Simulation summary

In3Ga2As3Sb2 in I-4m2, neutral gallium vacancy (V_Ga), 30-atom simulation cell, with respect to the elemental phases; PET-OMat-S (machine-learned potential); formation enthalpy: 2.3 eV
(110) RbLiZnO2 surface in C2/m, 12.7 Å thick film; HSE03 (remark: doubtful: it includes the strain energy of another functional's geometry); E_surf: 0.8 J m⁻²
Pt3AgCu8 in Pmmm, Au substituting for Cu (site 4 of 5), 1 in 32; r²SCAN+SOC (remark: doubtful: it includes the strain energy of another functional's geometry); energy of substitution: 0.3 eV
(001) Ca2MnN3 surface in P-1, 17.3 Å thick film; DFT-PBEsol; computed VBM–CBM gap: 0.0 eV
Bi3Se4 in R-3m, tin-on-bismuth substitution (Sn_Bi) (site 2 of 2), 1-in-12 replacement; BEEF-vdW; N(E) within ~0.4 eV of E_F: 0.327 states/eV per atom
Ti6Ru4CuRh in I4/mmm; DFT-r2SCAN; volumetric mass density: 8.188 g/cm³; mean nearest-neighbour (NN) spacing: 2.651 angstrom; a-axis length: 4.359 angstrom; lattice parameter c: 18.32 angstrom; mean separation ⟨d⟩ between copper and its 8 closest neighbors: 2.667 angstrom; mean separation ⟨d⟩ between rhodium and its 8 closest neighbors: 2.667 angstrom
Sn3GeSi8 in P3m1, P substituting for Si (site 6 of 8), 1 in 24; DFT-HSE06 (remark: doubtful: the moment doesn't fit the electron count, so bands are partly filled on this k-mesh); computed highest occupied to lowest unoccupied eigenvalue gap: 0.000 eV; total spin moment m_s of the cell: 0.501 Bohr magnetons; maximum local spin moment: 0.021 Bohr magnetons
(010) CdSnAsSb surface in Cc, 13.4 Å thick film; DFT-r2SCAN; computed minimum direct band gap: 0.723 eV
YZn2Ga2 in P4/nmm; DFT-PBEsol; computed VBM–CBM gap: 0.0 eV
zinc-blende GaN in F-43m, Ru substituting for Ga, 1 in 16; r²SCAN+D3(BJ); computed maximum bandgap in the neighbourhood of the Fermi energy: 1.208 eV; computed highest occupied to lowest unoccupied eigenvalue gap: 0.000 eV; vs expt.: undoped GaN (zincblende, F-43m): band gap = 3.3 eV (0 K)
Cs3RbCu2P2 in Pm, arsenic-on-phosphorus substitution (As_P) (10-fold site), 1-in-8 replacement; DFT-r2SCAN; energy of substitution: -0.1 eV
Ge2SSe in Pmc21, 2D sheet, 4-layer-thick film; PBE0@PBE; computed VBM–CBM gap: 1.8 eV; vs expt.: bulk Ge2SSe (alloy, Pnma): band gap = 1.38 eV (polarised absorption and photoreflectance)